Task: estimate the rVV10 result for W$_{2}$BiCuO$_{8}$ (P1).
Answer: calculated energy gap 1.30 eV
Experiment gives it a band gap of 1.97 eV (powder, band-edge photoluminescence).

Q: What does hybrid DFT (HSE06) give for α-PbO2-type GeO$_{2}$ (applied [010]–[100] shear of +3%)?
A: The calculated energy gap is 4.01 eV.
When unstrained GeO2 (rutile, P42/mnm) is measured, the band gap is 4.68 eV.

Task: estimate the MGGAC result for CsTaO3 (Cmmm).
Answer: calculated energy gap 2.54 eV

Task: estimate the LC-ωPBE result for ZnSe (R3m) (+2% (0001) biaxial strain).
Answer: calculated energy gap 6.96 eV
In experiments on unstrained ZnSe (cubic, F-43m), the band gap is 2.67 eV (300 K).

Q: What does BLYP give for VTaCN (P-6m2)?
A: The calculated energy gap is 0.00 eV.

Task: estimate the DFT (r2SCAN) result for Mn$_{2}$La$_{2}$O$_{3}$Te$_{2}$ (I4/mmm) (-1.6% (100) biaxial strain).
Answer: calculated energy gap 1.05 eV

Task: estimate the hybrid DFT (HSE06) result for ZnSeF (C2).
Answer: calculated energy gap 2.50 eV

Q: What does DFT (r2SCAN) give for Cu2GeO3 (Imm2)?
A: The calculated energy gap is 0.00 eV.

Q: What does DD-PBE0 give for Au$_{3}$Cs$_{3}$P$_{2}$ (R-3m) (+0.75% axial strain in the [11-20] direction)?
A: The calculated energy gap is 1.99 eV.

Task: estimate the hybrid DFT (HSE06) result for tetragonal HfO$_{2}$.
Answer: calculated energy gap 6.33 eV
Experiment gives HfO2 (phase not stated) a band gap of 5.9 eV.

Task: estimate the HSE06+D3(BJ) result for Bi2Te3-type In$_{2}$Te$_{3}$ (ε = +4.5% along [11-20], all other strain components zero).
Answer: calculated energy gap 0.00 eV
When unstrained In2Te3 (α, F-43m) is measured, the band gap is 1.1 eV (298 K).

Q: What does DFT (LDA) give for GaInTe$_{5}$ (Cmc2$_{1}$)?
A: The calculated energy gap is 0.74 eV.

Q: What does hybrid DFT (HSE06) give for ordered Mg$_{0.5}$Zn$_{0.5}$S$_{0.75}$Te$_{0.25}$ (R3m) (-0.75% (0001) biaxial strain)?
A: The calculated energy gap is 1.20 eV.

Task: estimate the DD-r²SCANH result for ZnGeN2 (R-3m) (+1% biaxial strain in the (10-10) plane).
Answer: calculated energy gap 1.91 eV
When unstrained ZnGeN2 (orthorhombic, Pna21) is measured, the band gap is 3.3 eV.

Task: estimate the GW (G0W0 from r²SCAN) result for IrLiS$_{2}$ (P3m1).
Answer: calculated energy gap 2.13 eV

Q: What does hybrid DFT (HSE06) give for MgCdZnTe3 (Imm2)?
A: The calculated energy gap is 2.14 eV.

Task: estimate the PBEsol+DMFT result for Ru$_{4}$FeMnHf$_{2}$ (I4/mmm).
Answer: calculated energy gap 0.00 eV

Q: What does LAK give for AlB$_{4}$N$_{5}$ (R3m) (under 5 GPa)?
A: The calculated energy gap is 3.83 eV.

Task: estimate the HSEsol result for SnRh$_{3}$ (P6$_{3}$/mmc) (constrained to the Ni$_{3}$Sn lattice).
Answer: calculated energy gap 0.00 eV

Task: estimate the hybrid DFT (HSE06) result for Pb$_{3}$SnIr$_{2}$ (Pn-3m) (applied [001]–[110] shear of +4.5%).
Answer: calculated energy gap 0.00 eV

Task: estimate the DFT (PBEsol) result for BeZnGeSiAs4 (I-4).
Answer: calculated energy gap 0.59 eV

Task: estimate the DFT (PBEsol) result for Be$_{2}$Hg$_{2}$CdO$_{5}$ (R3m).
Answer: calculated energy gap 0.00 eV

Task: estimate the hybrid DFT (HSE06) result for GaCuTi$_{4}$N$_{2}$ (P-6m2).
Answer: calculated energy gap 0.00 eV

Task: estimate the MS2 result for antiperovskite Sr$_{3}$NSb (Pm-3m).
Answer: calculated energy gap 0.46 eV
Experimentally, it has a band gap of 1.15 eV (powder, diffuse reflectance).

Q: What does hybrid DFT (HSE06) give for ordered MgHf$_{0.5}$Ti$_{0.5}$O$_{3}$ (R3)?
A: The calculated energy gap is 5.38 eV.

Q: What does DFT (r2SCAN) give for SnAg$_{4}$Mg (F-43m)?
A: The calculated energy gap is 0.00 eV.

Task: estimate the HSE12s result for Pd$_{2}$PtHf (P4/mmm).
Answer: calculated energy gap 0.00 eV

Task: estimate the HSEsol result for RhRu$_{2}$ (P-6m2).
Answer: calculated energy gap 0.00 eV

Q: What does HSE12s give for KSbS (P2$_{1}$/m)?
A: The calculated energy gap is 0.98 eV.

Task: estimate the MVS result for HfCa$_{2}$Se$_{4}$ (I4/mmm).
Answer: calculated energy gap 0.46 eV

Q: What does DD-RSH-CAM give for ordered Ca$_{2}$Al$_{0.5}$Ga$_{1.5}$O$_{5}$ (Fmm2)?
A: The calculated energy gap is 6.19 eV.

Q: What does optB88-vdW give for FeNi5 (P4/mmm)?
A: The calculated energy gap is 0.00 eV.